First-principles data

- Pb6SSe4Te [P3m1]: DFT (PBEsol) elastic constant C33 75.31 GPa, elastic constant C44 47.65 GPa, Poisson's ratio (Hill average) 0.262, longitudinal speed of sound in a polycrystal 3.343 km/s, transverse speed of sound in a polycrystal 1.898 km/s, elastic Debye temperature 205.2 K
- NbMo2SiC4 [P3m1, #156]: DFT (PBEsol) elastic constant C33 292.4 GPa, elastic constant C44 99.40 GPa, Poisson's ratio (Hill average) 0.359, longitudinal speed of sound in a polycrystal 7.084 km/s, transverse speed of sound in a polycrystal 3.325 km/s, elastic Debye temperature 485.9 K
- Sr2CaInN [P4/mmm, #123]: HSE12s elastic constant C33 82.33 GPa, elastic constant C44 38.94 GPa, Poisson's ratio (Hill average) 0.227, longitudinal speed of sound in a polycrystal 4.466 km/s, transverse speed of sound in a polycrystal 2.654 km/s, elastic Debye temperature 288.9 K
- SrTiP2O8 [P-3, #147]: HISS+SOC elastic constant C33 81.61 GPa, elastic constant C44 30.04 GPa, Poisson's ratio (Hill average) 0.239, longitudinal speed of sound in a polycrystal 4.955 km/s, transverse speed of sound in a polycrystal 2.901 km/s, elastic Debye temperature 410.6 K
- Y2CuNi [P4/mmm, #123]: DFT (PBEsol) elastic constant C33 129.0 GPa, elastic constant C44 34.30 GPa, Drude plasma energy (mean over directions) 5.479 eV, Drude plasma energy (in the basal plane) 5.536 eV, Drude plasma energy (along c) 5.362 eV, resistivity times mean free path, ρλ (mean over directions) 8.882 10⁻¹⁶ Ω m²
- LiCuC2 [P4/mmm, #123]: DFT (PBEsol) elastic constant C33 574.5 GPa, elastic constant C44 2.26 GPa, Poisson's ratio (Hill average) 0.293
- CaAlSnH [P3m1, #156]: DFT (PBEsol) elastic constant C33 52.21 GPa, elastic constant C44 29.34 GPa, Poisson's ratio (Hill average) 0.227, longitudinal speed of sound in a polycrystal 4.732 km/s, transverse speed of sound in a polycrystal 2.812 km/s, elastic Debye temperature 342.6 K
- KInO2 [P63/mmc, #194]: optPBE-vdW elastic constant C33 157.8 GPa, elastic constant C44 36.63 GPa, Poisson's ratio (Hill average) 0.274, longitudinal speed of sound in a polycrystal 5.431 km/s, transverse speed of sound in a polycrystal 3.029 km/s, elastic Debye temperature 406.5 K
- NbIr4 [I4/m]: HISS elastic constant C33 564.4 GPa, elastic constant C44 266.1 GPa, Poisson's ratio (Hill average) 0.260, longitudinal speed of sound in a polycrystal 5.707 km/s, transverse speed of sound in a polycrystal 3.252 km/s, elastic Debye temperature 441.7 K
- Ca3GaN3 [P4/mmm, #123]: HSEsol elastic constant C33 155.7 GPa, elastic constant C44 27.21 GPa, Poisson's ratio (Hill average) 0.277, longitudinal speed of sound in a polycrystal 6.255 km/s, transverse speed of sound in a polycrystal 3.472 km/s, elastic Debye temperature 457.3 K
- Zr3WIn2C2 [P3m1, #156]: DFT (PBEsol) elastic constant C33 256.1 GPa, elastic constant C44 94.63 GPa, Poisson's ratio (Hill average) 0.236, longitudinal speed of sound in a polycrystal 5.570 km/s, transverse speed of sound in a polycrystal 3.272 km/s, elastic Debye temperature 421.5 K
- Mo3Rh2Cu3 [P-4m2, #115]: DFT (PBEsol) elastic constant C33 324.7 GPa, elastic constant C44 104.7 GPa, Poisson's ratio (Hill average) 0.357, longitudinal speed of sound in a polycrystal 5.670 km/s, transverse speed of sound in a polycrystal 2.674 km/s, elastic Debye temperature 376.4 K
- SrPtSi3 [I4mm, #107]: DFT (PBEsol) elastic constant C33 187.2 GPa, elastic constant C44 66.24 GPa, Poisson's ratio (Hill average) 0.280, longitudinal speed of sound in a polycrystal 5.227 km/s, transverse speed of sound in a polycrystal 2.891 km/s, elastic Debye temperature 364.8 K; vs expt.: Debye temperature = 343 K (polycrystal, calorimetric, low-temperature heat capacity)
- Cd6S5Se [P-3m1, #164]: DFT (PBEsol) elastic constant C33 125.3 GPa, elastic constant C44 40.11 GPa, Poisson's ratio (Hill average) 0.307, longitudinal speed of sound in a polycrystal 4.548 km/s, transverse speed of sound in a polycrystal 2.402 km/s, elastic Debye temperature 294.1 K
- BaZnOSe [P3m1]: DFT (PBEsol) elastic constant C33 72.32 GPa, elastic constant C44 25.11 GPa, Poisson's ratio (Hill average) 0.328, longitudinal speed of sound in a polycrystal 3.970 km/s, transverse speed of sound in a polycrystal 2.010 km/s, elastic Debye temperature 238.3 K
- Zn4S2SeTe [P-4m2, #115]: DFT (PBEsol) elastic constant C33 89.12 GPa, elastic constant C44 39.00 GPa, Poisson's ratio (Hill average) 0.306, longitudinal speed of sound in a polycrystal 4.589 km/s, transverse speed of sound in a polycrystal 2.425 km/s, elastic Debye temperature 288.0 K